DFT (LDA) gives diamond-cubic Ge (Fd-3m) an average volume per atom of 22.8 Å^3/atom. As measured, it has a volume of 22.64 Å³/atom (298 K, diffraction).
DFT-PBEsol gives WGeSi (I4mm) a DOS within ~0.2 eV of E_F of 0.162 states/eV per atom and an average electron speed at the Fermi level of 4.936 10⁵ m/s.
HSEsol predicts that La4HfTi3O14 (R-3m) (remark: doubtful: it includes the strain energy of another functional's geometry) has an energy relative to the composition-weighted average of La2Ti2O7 and La2Hf2O7 in their Fd-3m forms of 2.135 meV per atom.
DFT-PBEsol gives the PdNi(11-20) surface (R-3m) (8.0-Å-thick slab) a mean nearest-neighbour distance of 2.488 Å, a z_max − z_min of the slab's atomic positions of 6.722 Å and a minimum atomic pair distance r_min of 2.400 Å.
DFT-PBEsol predicts that the CdBiS2Br(010) surface (C2/m) (4.0-Å-thick slab) has a calculated band-gap energy of 2.32 eV.
PBE+D3(BJ) predicts that Zn2PCl (P3m1) has a cell parameter a of 3.954 Å, a c-axis length of 6.542 Å, a ρ_calc of 3.696 g/cm3, a mean nearest-neighbour distance of 2.337 Å and an average distance between Cl and its 3 nearest neighbours of 2.554 Å.
PW91 gives β′-CuZn a DOS within ~0.4 eV of E_F of 0.239 states/eV per atom.
DFT-PBEsol predicts that the (11-20) surface of RbGdS2 (R-3m) (4.1 Å film) has a calculated band-gap energy of 2.12 eV. Measurements on RbGdS2 (R-3m) find an optical gap of 3.86 eV (at room temperature, from photoluminescence excitation spectra, on an Eu-doped single crystal).
DFT-PBEsol predicts that the SnSiO4(010) surface (Cmmm) (12.9-Å-thick slab) has a surface energy of 1.23 J/m^2.
DFT-PBE predicts that Ta2MoCo (Fm-3m) has a calculated band-gap energy of 0.00 eV.
revPBE+D3(BJ) gives P substituting for Se in KNaSe (F-43m) (1 in 8) (remark: doubtful: it includes the strain energy of another functional's geometry) a substitutional energy of 3.42 eV.
PBE+D3(BJ) predicts that a 2D form of 3R-MoS2 (R3m) (3L) has a cleaving energy of 0.55 J/m^2.
WC predicts that the AlB2-type NbB2(11-20) surface (P6/mmm) (9.3-Å-thick slab) (remark: doubtful: it includes the strain energy of another functional's geometry) has a surface energy of 3.00 J/m^2.
DFT-PBE gives the Ge2N2O(010) surface (Cmc21) (11.7-Å-thick slab) a surface energy of 1.45 J/m^2.
SevenNet-0 (machine-learned potential) gives Nb6AlIn (Pm-3) an E_form of -0.07 eV per atom.
BLYP gives S_N in NbW2C2N (P3m1) (1 in every 4 substituted) (remark: doubtful: it includes the strain energy of another functional's geometry) a substitutional energy of 2.45 eV.